Crystal; Symmetry; System; measured; Functional; Remark; Result
2H-WSe2; P63/mmc; (0001) plane strained biaxially by +3%; unstrained WSe2 (P63/mmc): volume 20.26 Å³/atom (diffraction); PET-OMAD-S+D3(BJ) (machine-learned potential); -; atomic volume 19.7 A^3/atom
BC8 Sn; -; -; -; DFT-PBE; doubtful; electronic density of states near the Fermi level (within about 0.2 eV) 0.318 states/eV per atom
TaTiS4; -; sheet; -; RPBE; -; net magnetization 0.12 μB per atom
NiRu3Si8; Pm-3m; -; -; LAK; -; electronic density of states near the Fermi level (within about 0.4 eV) 0.411 states/eV per atom